Calculated properties

According to r²SCAN, from the optical spectrum, Sc2Ca3S5 [R-3m, No. 166] has a Drude plasma frequency of 2.35 eV. At the r²SCAN, from the optical spectrum level, YCa3O4 [R-3m, No. 166] shows a Drude plasma frequency of 2.33 eV. According to r²SCAN, from the optical spectrum, AlZn [P63/mmc, No. 194] has a Drude plasma frequency of 7.97 eV. At the r²SCAN+rVV10, from the optical spectrum level, KB4N4 [R3m, No. 160] shows a Drude plasma frequency of 2.58 eV. At the r²SCAN, from the optical spectrum level, LiCu2GaS4 [I-4] shows a Drude plasma frequency of 2.83 eV. At the r²SCAN, from the optical spectrum level, Al3MnN4 [P-43m, No. 215] shows a Drude plasma frequency of 2.34 eV. According to r²SCAN, from the optical spectrum, IrCaO3 [Pnma, No. 62] has a Drude plasma frequency of 1.94 eV. At the r²SCAN+rVV10, from the optical spectrum level, Bi2BaCsO6 [Fm-3m, No. 225] shows a Drude plasma frequency of 3.86 eV. At the PBEsol, from the optical spectrum level, Zr12CrAlN16 [P4/mmm, No. 123] (wavelength: 555, thickness: 200) shows a Drude plasma frequency of 4.03 eV. According to r²SCAN, from the optical spectrum, K8TaMo7O24 [P4/mmm] has a Drude plasma frequency of 4.03 eV. According to r²SCAN, from the optical spectrum, Li4NbO4 [P2/c] (wavelength: 633, thickness: 10) has a Drude plasma frequency of 1.54 eV. According to r²SCAN+rVV10, from the optical spectrum, YSr2O3 [Immm, No. 71] has a Drude plasma frequency of 4.38 eV. At the r²SCAN, from the optical spectrum level, Hf2Sc5N7 [C2/m, No. 12] shows a Drude plasma frequency of 5.21 eV. At the r²SCAN, from the optical spectrum level, Al12Mg13Ca4 [I-43m, No. 217] shows a Drude plasma frequency of 3.48 eV. According to r²SCAN, from the optical spectrum, RbB4N4 [P-6m2, No. 187] has a Drude plasma frequency of 2.43 eV. According to r²SCAN, from the optical spectrum, Cd2Hg15Cs2 [R-3m, No. 166] has a Drude plasma frequency of 2.31 eV. At the r²SCAN, from the optical spectrum level, rock salt TaC [Fm-3m, No. 225] (wavelength: 633, thickness: 10) shows a Drude plasma frequency of 8.45 eV. Measurements on TaC (Fm-3m) find a plasma energy of 7.9 eV (fit to optical phase data). At the r²SCAN, from the optical spectrum level, 1T-TaSe2 (wavelength: 633, thickness: 10) shows a Drude plasma frequency of 4.77 eV. In experiments on TaSe2 (P63/mmc), the plasma energy is 0.746 eV (single crystal, along c, polarised reflectivity). According to r²SCAN, from the optical spectrum, Au3AgRb3 [Cmcm, No. 63] has a Drude plasma frequency of 3.06 eV. According to r²SCAN, from the optical spectrum, CaLaMg2Au3Te2 [P4/nmm] has a Drude plasma frequency of 3.71 eV. According to r²SCAN, from the optical spectrum, Ti2Mg4O3N3 [P-3m1, No. 164] has a Drude plasma frequency of 2.70 eV. According to r²SCAN+rVV10, from the optical spectrum, Ga2NiNa [Cmcm, No. 63] has a Drude plasma frequency of 5.05 eV. According to r²SCAN, from the optical spectrum, MgLiO [P-3m1, No. 164] has a Drude plasma frequency of 3.16 eV. According to r²SCAN, from the optical spectrum, Al6Au2Pt [P-3m1, No. 164] has a Drude plasma frequency of 7.41 eV.